First-principles data

At the the Hubbard-I limit (on PBEsol, with multiplets scaled to measurement) level, CsSmHgTe3 (Cmcm) shows a f-ion valence in the Hubbard-I approximation of 3 and a Hubbard-I charge-transfer energy ΔCT (filled bands → f shell) of 1.3 eV.